Q: What does r²SCAN+rVV10 give for monoclinic Tl2Ac2NpS6 (C2/m)?
A: The atomic volume is 32 Å³/atom.

Task: estimate the r²SCAN+rVV10 result for rhombohedral K3Bi3SnS8 (R-3m).
Answer: atomic volume 28 Å³/atom

Task: estimate the DFT-r2SCAN result for cubic ScRh2Al (Fm-3m).
Answer: atomic volume 15 Å³/atom

Task: estimate the DFT-r2SCAN result for tetragonal Ti3CrRu4 (P4/mmm).
Answer: atomic volume 14 Å³/atom

Task: estimate the r²SCAN+rVV10 result for monoclinic Na5TlSe4 (P21/m).
Answer: atomic volume 26 Å³/atom

Task: estimate the DFT-r2SCAN result for Y4Rh2Pd (R-3m).
Answer: atomic volume 23 Å³/atom

Q: What does DFT-r2SCAN give for low-temperature Ru2Ge3?
A: The atomic volume is 15 Å³/atom.
In experiments on it, the volume is 15.11 Å³/atom (diffraction).

Task: estimate the DFT-r2SCAN result for monoclinic Sr3Ni2Ga3 (C2/m).
Answer: atomic volume 24 Å³/atom

Q: What does DFT-r2SCAN give for orthorhombic Pd3Pt4 (Immm)?
A: The atomic volume is 15 Å³/atom.

Q: What does DFT-r2SCAN give for Rb2SeOF4 (Cmcm)?
A: The atomic volume is 18 Å³/atom.

Q: What does DFT-r2SCAN give for monoclinic CaCuV2O7 (P2/c)?
A: The atomic volume is 14 Å³/atom.
In experiments on CaCuV2O7 (P2/c), the volume is 13.67 Å³/atom (diffraction).

Task: estimate the DFT-r2SCAN result for PdAu3 (I4/mmm).
Answer: atomic volume 17 Å³/atom

Task: estimate the DFT-r2SCAN result for monoclinic K3Gd(PO4)2 (P21/m).
Answer: atomic volume 14 Å³/atom
Measurements on K3Gd(PO4)2 (P21/m) find a volume of 14.06 Å³/atom (293 K, diffraction).

Task: estimate the DFT-r2SCAN result for cubic Sc4O (Pm-3m).
Answer: atomic volume 19 Å³/atom

Task: estimate the r²SCAN+rVV10 result for hexagonal NaLiBrCl (P63mc).
Answer: atomic volume 24 Å³/atom

Task: estimate the DFT-r2SCAN result for tetragonal LaB4 (P4/mbm).
Answer: atomic volume 11 Å³/atom
As measured, it has a volume of 11.21 Å³/atom (diffraction).

Task: estimate the r²SCAN+U result for Ba2Mn3O8 (C2/m).
Answer: atomic volume 14 Å³/atom

Task: estimate the r²SCAN+rVV10 result for orthorhombic C4H24Cl7LuN4 (Pba2).
Answer: atomic volume 12 Å³/atom

Task: estimate the DFT-r2SCAN result for orthorhombic TmAsS (Pnma).
Answer: atomic volume 20 Å³/atom

Q: What does r²SCAN+rVV10 give for monoclinic C4H7NO4 (P21)?
A: The atomic volume is 8 Å³/atom.
As measured, C4H7NO4 (P21) has a volume of 8.23 Å³/atom (100 K, diffraction).

Task: estimate the DFT-r2SCAN result for CaCu2Sn2 (C2/m).
Answer: atomic volume 21 Å³/atom

Q: What does DFT-r2SCAN give for orthorhombic Au6ZnIn (Fmmm)?
A: The atomic volume is 18 Å³/atom.

Task: estimate the DFT-r2SCAN result for monoclinic Sr2Cu3Ga2 (C2/m).
Answer: atomic volume 21 Å³/atom

Q: What does DFT-r2SCAN give for tetragonal TiNi14Si (P4/mmm)?
A: The atomic volume is 11 Å³/atom.

Task: estimate the r²SCAN+rVV10 result for monoclinic NaLiPu2Br8 (P2/m).
Answer: atomic volume 32 Å³/atom

Q: What does r²SCAN+U give for rhombohedral Li2MgMnF6 (R3)?
A: The atomic volume is 10 Å³/atom.

Task: estimate the DFT-r2SCAN result for Rb2KF3 (Immm).
Answer: atomic volume 21 Å³/atom

Q: What does DFT-r2SCAN give for monoclinic Ti3V4Mo2 (C2/m)?
A: The atomic volume is 15 Å³/atom.

Task: estimate the DFT-r2SCAN result for HfIrZn11 (C2/m).
Answer: atomic volume 15 Å³/atom

Q: What does r²SCAN+rVV10 give for K5PdO2I (P4/mmm)?
A: The atomic volume is 28 Å³/atom.

Task: estimate the r²SCAN+U+rVV10 result for cubic Fr2LiMoI6 (Fm-3m).
Answer: atomic volume 39 Å³/atom

Q: What does DFT-r2SCAN give for hexagonal Sc3RuGa3Si2 (P-62m)?
A: The atomic volume is 17 Å³/atom.